Computed values

We ran PBEsol on CeIrAs (space group P63/mmc) and found that its bulk modulus is 140 GPa. We ran MACE-MPA-0+D3(BJ) (machine-learned potential) on Mo2SSe2Te (space group P3m1, no. 156) (-1.6% equibiaxial strain in (0001)) and found that its energy relative to the unstrained cell is 6.581 meV/atom and its mean in-plane stress, positive in tension is -3.353 GPa. We ran r2SCAN on tin carbide (Sn3C5) (space group P-43m, no. 215) (remark: doubtful) and found that its density of states within about 0.2 eV of the Fermi level is 0.109 states/eV per atom. When hcp nickel (space group P63/mmc, no. 194) (opposite spins on successive (11-20) layers) is calculated with vdW-DF-cx, the largest spin moment on one atom is 0.000 μB. Measurements on Ni (Fm-3m) find an ordered moment of 0.62 μB (for Ni, neutron scattering). When zinc-blende aluminium phosphide is calculated with vdW-DF2, the volume is 22.1 Å³/atom. When cesium sodium indium chloride (Cs2NaInCl6) (space group Fm-3m, no. 225) is calculated with r2SCAN, the shear modulus (Hill average) is 13.63 GPa, the Young's modulus (Hill average) is 34.26 GPa, the elastic constant C11 is 45.52 GPa, the elastic constant C12 is 12.42 GPa and the elastic constant C44 is 11.97 GPa. When ruthenium metal (Ru) is calculated with GFN1-xTB (tight binding), the lowest optical phonon at the zone centre (negative if imaginary) is 158.0 cm⁻¹. When cubic perovskite BTO is calculated with PBEsol, the formation energy is -3.22 eV/atom. In the lab, BaTiO3 (P4mm) shows a formation enthalpy of -1659.8 kJ/mol, or -3.4405 eV/atom (298 K).